Calculated properties

We ran PBEsol on Ba1 Ca1 Ga1 (space group I4mm, tetragonal) and found that its θD^el is 188.2 K.
We ran r²SCAN on Mg2 N1 Sn1 Y1 (space group P4/mmm, tetragonal) and found that its elastic tensor component C33 is 208.3 GPa, its elastic tensor component C44 is 74.72 GPa, its Hill-averaged Poisson ratio is 0.189, its polycrystalline longitudinal sound velocity is 6.118 km/s, its polycrystalline transverse sound velocity is 3.787 km/s and its θD^el is 470.2 K.
We ran PBEsol+SOC on manganese metastannate (space group R3̄, rhombohedral) (on the lattice of MgSnO3) and found that its density of states N(E) averaged over approximately EF ± 0.2 eV is 0.297 states/eV per atom, its maximum local spin moment is 4.428 μB and its largest magnitude of the atomic orbital moment μL is 0.001 μB.
We ran HSE06 on Al5 As3 O3 (space group Pmm2, orthorhombic) and found that its E_f is -1.47 eV atom⁻¹.
When Au2ZrP2 (space group P-3m1) is calculated with HSE12s+SOC, the density of states N(E) averaged over approximately EF ± 0.2 eV is 0.075 states/eV per atom.
We ran HSE06 on Mg3 S4 Sn1 (space group P4/mmm, tetragonal) and found that its frequency of the lowest Γ-point optical mode (negative values denote imaginary frequencies) is 69.47 cm^-1.
We ran PBEsol on KCuI2 (space group I-42d) (remark: doubtful: it relaxed to a cell whose proportions differ from the given one's by over 8%) and found that its directional harmonic mean hole mass ⟨1/mh*⟩⁻¹ is 0.742 mₑ, its elastic tensor component C11 is 37.22 GPa, its elastic tensor component C12 is 18.68 GPa, its elastic tensor component C13 is 12.86 GPa and its elastic tensor component C33 is 11.87 GPa.
We ran HSE12s on Pt2Mo-type VNi2 (space group Immm) (+0.8% biaxial strain in the (010) plane) and found that its cell volume per atom is 10.9 Å^3/atom. In experiments on unstrained VNi2 (Immm), the volume is 11.57 Å³/atom (diffraction).
We ran PBEsol on Ag1 As1 Li2 S4 (space group I4̄2m, tetragonal) and found that its cell volume per atom is 20.3 Å^3/atom.
When wurtzite CdSe (space group P63mc) is calculated with HSE06, the computed Eg (direct) is 1.579 eV. When it is measured, the band gap is 1.74 eV (hexagonal).
When Ir1 Sr1 Zn1 (space group Imma, orthorhombic) is calculated with HSE06, the computed VBM–CBM gap is 0.00 eV.
We ran r²SCAN on Ba1 C2 Mg1 O6 (space group R3̄, rhombohedral) (on the lattice of SrMgC2O6) and found that its low-frequency dielectric constant is 8.6.
When A15 V3Ir (space group Pm-3n) (+3.6% biaxial strain in the (111) plane) is calculated with HSE06 (remark: without LO-TO splitting), the highest phonon wavenumber at q = 0 (without LO–TO splitting) is 303 cm^-1.
When RhNiAg4 (space group Pmmm) (on the lattice of RhPdAg4) is calculated with HSE06, the computed VBM–CBM gap is 0.00 eV.
We ran r2SCAN+D3(BJ) on Zr2SnS2Se4 (space group P3m1) (-2.4% uniaxial strain along [11-20]) (remark: without LO-TO splitting) and found that its highest phonon wavenumber at q = 0 (without LO–TO splitting) is 334 cm^-1.
When Ga2Al2P3Sb (space group R3m) is calculated with GFN1-xTB (tight binding), the elastic tensor component C44 is 27.14 GPa, the Hill-averaged Poisson ratio is 0.306, the HV (empirical estimate) is 4.607 GPa, the polycrystalline longitudinal sound velocity is 5.444 km/s, the polycrystalline transverse sound velocity is 2.877 km/s and the θD^el is 336.8 K.